First-principles data

| Compound | Symmetry | System | Theory | Remark | Computed bandgap [eV] | lab value |
|---|---|---|---|---|---|---|
| zinc-blende magnesium selenide | - | -1.5% biaxial strain in the (001) plane | DSH | - | 4.51 | unstrained MgSe (zincblende, F-43m): band gap 4.0 eV |
| CdHgSeTe | Pmm2 | - | WC | - | 0.00 | - |
| tetragonal CuO2Sr | - | -0.75% uniaxial strain along [001] | HISS | - | 0.00 | unstrained CuO2Sr (Cmcm): band gap 1.42 eV (single crystal, 300 K, polarized absorption) |
| GeMg2S4 | Fd-3m | - | optB88-vdW | - | 0.00 | - |
| Au6PbRb2Sn | R3m | - | LAK | doubtful: so small a gap may close between the k-points | 0.03 | - |
| AuCaCuSn2 | P1 | - | HSE06 | - | 0.00 | - |
| AlMo4Sn | I422 | - | HSE06 | - | 0.00 | - |
| C4Se6 | P2_1/c | - | HSE06+D3(BJ) | - | 1.79 | - |
| pyrochlore calcium pyrotantalate | - | +1.6% uniaxial strain along [111] | HSE06 | - | 3.75 | - |
| ε-Ti2N | P42/mnm | +2.4% biaxial strain in the (100) plane | r²SCAN+D3(BJ) | - | 0.00 | - |
| C54 titanium digermanide | - | +1% biaxial strain in the (010) plane, other dimensions held | r²SCAN | - | 0.00 | unstrained TiGe2 (Fddd): band gap 0 eV (metallic, no gap) |
| NpSn3 | P4/mmm | +1.5% biaxial strain in the (100) plane, other dimensions held | r²SCAN | - | 0.00 | unstrained NpSn3 (phase not stated): band gap 0 eV (metallic, no gap) |
| C2F6Hg2O6S2 | P-1 | - | r²SCAN+D3(BJ) | - | 4.03 | - |
| strontium tin oxide | P4/mbm | - | HSE06 | - | 3.29 | SrSnO3 (perovskite, Pnma): optical gap 4.06 eV |
| mercuric molybdate | P2/c | - | B3PW91 | - | 3.32 | - |
| stannous oxide | Pca2_1 | +3% uniaxial strain along [100], other dimensions held | DSH | - | 2.51 | unstrained SnO (P4/nmm): band gap 0.7 eV |
| CsS3Sn | P-1 | - | PBE0 | - | 3.55 | band gap 2.44 eV (triclinic) |
| silver(I) dicyanamide | Pnma | +1.2% biaxial strain in the (100) plane | r²SCAN | - | 3.90 | - |
| S3SeVW | P3m1 | at 4 GPa | HISS | - | 0.00 | - |
| Au2GaSe3 | Cc | - | HSE06 | - | 0.00 | - |
| Nb2SSe | Cm | -2% biaxial strain in the (001) plane | MS-B86bl | - | 0.00 | - |
| Mo5Ti | Cmmm | - | r²SCAN | - | 0.00 | - |
| Br2ClRb3 | P-3m1 | - | LDA | - | 4.26 | - |
| rutile nickel difluoride | P4_2/mnm | - | HSE06 | not the ground state | 5.49 | band gap 9.0 eV |